When a neutral native Hg interstitial in RbLiHgF6 in P312 (27-atom simulation cell, with respect to the elemental phases) is calculated with optB88-vdW (remark: doubtful: it includes the strain energy of another functional's geometry), the formation energy E_f is -4.2 eV.
When the (110) surface of AuAgIn in I4mm (12.6 Å film) is calculated with DFT-HSE06 (remark: doubtful: it includes the strain energy of another functional's geometry), the surface energy γ is 0.4 J/m2.
When CaSn2(11-20) in R-3m (thickness t = 8.8 Å) is calculated with DFT (LDA), the N(E) within ~0.2 eV of EF is 0.649 states/eV per atom.
We ran DFT (LDA) on trilead tetraoxide (Pb3O4) in Pbam (remark: doubtful: it includes the strain energy of another functional's geometry) and found that its ΔEf is -1.2 eV/atom. In experiments on Pb3O4 (P42/mbc), the formation enthalpy is -718.4 kJ/mol (298.15 K).
When a nanosheet of WSSe in Pnnm (3-layer stack) is calculated with r2SCAN+D3(BJ), the calculated electronic band gap is 1.3 eV. As measured, WSSe (P3m1) has an optical gap of 1.84 eV (film, 1 layer, photoluminescence band centre).
When CrPd4Au4 in I4/mmm is calculated with MACE-MPA-0 (machine-learned potential) (remark: not the ground state), the Hill-averaged shear modulus GH is 41.48 GPa, the Young's modulus (Voigt–Reuss–Hill average) is 113.0 GPa, the elastic constant C11 is 201.8 GPa, the elastic constant C12 is 90.25 GPa, the elastic constant C13 is 120.2 GPa and the elastic constant C33 is 169.0 GPa.
When K4AgAuBr10 in P4mm is calculated with DFT-r2SCAN, the cell volume per atom is 33 A^3/atom.
When Pb replacing Ta in TaMo6 in R-3 (1 out of 5) is calculated with DFT-PBEsol, the N(E) within ~0.4 eV of EF is 0.603 states/eV per atom.
When ThCr2Si2-type LaCo2Si2 in I4/mmm is calculated with DFT-r2SCAN, the a-axis lattice constant is 3.945 Å and the length of lattice vector c is 10.28 Å. In experiments on it, a = 4.018, c = 10.08 Å (diffraction).
We ran r2SCAN+rVV10 on Ga substituting for Co (site 1 of 2) in Sc4FeCo3 in I4/mmm (1 in 12) and found that its energy of substitution is -0.6 eV.
When I replacing Te (12-fold site) in keithconnite (Pd20Te7) (1 out of 14) is calculated with DFT (LDA) (remark: doubtful: it includes the strain energy of another functional's geometry), the energy of substitution is 0.9 eV.
When the (001) surface of Zr5Te4 in I4/m (3.8 Å film) is calculated with DFT-r2SCAN, the average nearest-neighbour interatomic distance is 2.836 Å, the vertical distance between the film's topmost and bottommost nuclei is 3.188 Å and the shortest interatomic distance is 2.823 Å.
When InGa2Sb3(110) in Cmc21 (thickness t = 13.0 Å) is calculated with r2SCAN+rVV10, the E_vac − E_VBM is 4.8 eV.
When a neutral Ti antisite on the Al site (site 2 of 3) in TiRh4Al3 in P4/mmm (32 atoms/cell) is calculated with r2SCAN+rVV10, the N(E) within ~0.4 eV of EF is 0.581 states/eV per atom.
We ran HSE03+SOC on a (100) film of Sc3SiN (about 9 Å thick (on the ordered crystal's own axes), with In for the outermost Sc) and found that its calculated electronic band gap is 0.0 eV.
We ran DFT-PBEsol on CuAgV2O6 in Immm (remark: doubtful: the cell and its end members may not have kept one structure) and found that its formation energy referenced to the Im-3 phases of CuVO3 and AgVO3 is -14.33 meV per atom.